When monoclinic Cu₂GeS₃ [#9] is calculated with PBE, the G_iso is 33.6 GPa, the Young's modulus (isotropic average) is 87.3 GPa, the polycrystalline Poisson's ratio ν is 0.298, the elastic tensor component C11 is 130 GPa, the elastic tensor component C12 is 48.5 GPa and the elastic tensor component C13 is 40.7 GPa.
When goslarite (ZnSO₄·7H₂O) is calculated with optB86b-vdW, the G_iso is 11.6 GPa, the Young's modulus (isotropic average) is 30.7 GPa, the polycrystalline Poisson's ratio ν is 0.324, the elastic tensor component C11 is 41.4 GPa, the elastic tensor component C12 is 23.9 GPa and the elastic tensor component C13 is 23.6 GPa.
We ran r2SCAN on Rb₂CuCl₄ [#64] and found that its G_iso is 8.61 GPa, its Young's modulus (isotropic average) is 22.3 GPa, its elastic tensor component C11 is 42.5 GPa, its elastic tensor component C12 is 11.2 GPa, its elastic tensor component C13 is 11.0 GPa and its elastic tensor component C33 is 28.9 GPa.
We ran r2SCAN0 on rock-salt LiBr [Fm-3m] and found that its G_iso is 18.9 GPa, its Young's modulus (isotropic average) is 46.3 GPa, its polycrystalline Poisson's ratio ν is 0.226, its elastic tensor component C11 is 48.6 GPa, its elastic tensor component C12 is 17.9 GPa and its elastic tensor component C13 is 17.9 GPa. Experiment gives it a shear modulus of 14.7 GPa (rock salt, 300 K, Hill average of single-crystal elastic constants, ultrasonic pulse), a Young's modulus of 37.67 GPa (NaCl structure, polycrystal, 298 K, Voigt-Reuss-Hill average of single-crystal constants, from single-crystal elastic constants), a Poisson's ratio of 0.256 (298 K, isotropic value quoted from compiled elastic data), a C11 of 39.4 GPa (single crystal, 298 K) and a C12 of 18.8 GPa (rock salt, single crystal).